crystal	symmetry	system	experimental value	method	remark	result
Ac₂H₄Se	R3̄m	on the lattice of Ac2SH4	-	mBJ	-	theoretical minimum direct energy gap 3.828 eV
lithium chloride (LiCl)	P6₃mc	-	LiCl (Fm-3m): band gap 9.4 eV	GW (G0W0@PBE)	-	theoretical minimum direct energy gap 8.804 eV
N₂OTaY	P4mm	at 10 GPa	N2OTaY (alloy, Pnma) at ambient pressure: band gap 2.1 eV (diffuse reflectance)	HSE06	-	theoretical minimum direct energy gap 2.196 eV; hole effective mass (harmonic mean over directions) 0.438 m0
C4H10O	P1	-	-	HSE06+D3(BJ)	doubtful: the cell isn't fully relaxed	theoretical minimum direct energy gap 7.529 eV; hole effective mass (harmonic mean over directions) 7.434 m0
AsMgSbSi	I2₁2₁2₁	-	-	HSE06	-	theoretical minimum direct energy gap 1.269 eV
LiRhSe2	R-3m	-	-	v2-sregTM	-	theoretical minimum direct energy gap 1.003 eV
ceria (CeO₂)	-	-	smallest direct gap 3.27 eV (cubic fluorite, powder, UV-vis absorption)	PBEsol+SOC	-	theoretical minimum direct energy gap 1.971 eV
O₁₁Sb₂SrTa₂	Cm	-	-	HSE06	-	theoretical minimum direct energy gap 3.831 eV
Cd₂Cl₁₂KRbSb₂	C2	on the lattice of KRbCd2Ir2Cl12	-	PBEsol	-	theoretical minimum direct energy gap 3.252 eV
bismuth sulfide (Bi₂S₃)	P31c	-	Bi2S3 (Pnma): smallest direct gap 1.7 eV (electrodeposited film)	HSEsol	-	theoretical minimum direct energy gap 1.619 eV
BiSeTeTl	P6̄m2	-	-	PBEsol	-	theoretical minimum direct energy gap 0.428 eV
Br₄GePb	C2	-	-	DD-r2SCANH	-	theoretical minimum direct energy gap 4.058 eV
nitrogen (N)	C2/m	-	N2 (Pa-3): optical gap 8.5 eV (film, 6 K, VUV absorption)	PBEsol+D3(BJ)	-	theoretical minimum direct energy gap 7.447 eV
aluminum fluoride (AlF₃)	Pm3̄m	-	AlF3 (R-3c): band gap 11.0 eV (approximate value)	PBE0	-	theoretical minimum direct energy gap 11.60 eV
Bi4As2Se3	P-3m1	-	-	r2SCANh	-	theoretical minimum direct energy gap 0.932 eV
AsBa₄I₅	Immm	-	-	DD-r2SCANH	-	theoretical minimum direct energy gap 2.792 eV